When iron platinum (FePt) (space group R-3m) is calculated with DFT (LDA), the net magnetization is 1.6 Bohr magnetons per atom. When FePt (P4/mmm) is measured, the saturation moment per atom is 1.7 μB (magnetization).
We ran BLYP on Ba₂FePbS₆ (space group P4/mmm) and found that its net magnetization is 0.3 Bohr magnetons per atom.
We ran DFT (PBEsol) on Mn₇Ni (space group Pmmm) (+1.5% biaxial strain parallel to (001)) (remark: doubtful) and found that its net magnetization is 0.1 Bohr magnetons per atom.
When HfMnAuRh (space group F-43m) is calculated with WC, the net magnetization is 1.1 Bohr magnetons per atom.
We ran HISS on AgNi2IO6 (space group R3) (+1% biaxial strain in the (0001) plane) (remark: not the ground state) and found that its net magnetization is 0.4 Bohr magnetons per atom.
When BaV₃O₈ (space group C2/m) (+1% biaxial strain parallel to (001)) is calculated with DFT (PBEsol), the net magnetization is 0.1 Bohr magnetons per atom.
We ran HISS on Ta₃MnO₈ (space group Cm) (remark: not the ground state) and found that its net magnetization is 0.4 Bohr magnetons per atom.
We ran DFT (r2SCAN) on Co2NiAg3 (space group P3m1) and found that its net magnetization is 0.7 Bohr magnetons per atom.